Calculated properties

MoBO3 (R-3c) / r2SCAN+U / V/N: 10.2 Å^3/atom
Na5LiSb2 (P-4m2) / r2SCAN meta-GGA / V/N: 24.6 Å^3/atom
LiOs2B (P6_3/mmc) / r2SCAN meta-GGA / V/N: 12.3 Å^3/atom
Co(OH)2 (Cmc2_1) / r2SCAN+rVV10 / V/N: 7.7 Å^3/atom
Fe3OCl6 (P-1) / r2SCAN+U+rVV10 / V/N: 20.7 Å^3/atom
Sc3Mn3SiP2 (P-62m) / r2SCAN meta-GGA / V/N: 15.4 Å^3/atom
KMnRhS3 (Cmcm) / r2SCAN meta-GGA / V/N: 20.6 Å^3/atom
CoPtI6 (C2) / r2SCAN+U+rVV10 / V/N: 34.1 Å^3/atom
PrFe2SiC (Cmcm), spin-paired calculation / DFT (PBE) / V/N: 14.1 Å^3/atom
Na5AgBi2 (Pmmn) / r2SCAN+rVV10 / V/N: 28.2 Å^3/atom
Si2C8PO4(PO4) (P3) / r2SCAN+rVV10 / V/N: 13.9 Å^3/atom
CoO(OH) (Pca2_1) / r2SCAN meta-GGA / V/N: 6.8 Å^3/atom; vs experiment: CoO(OH) (P63/mmc): volume 7.77 Å³/atom (diffraction)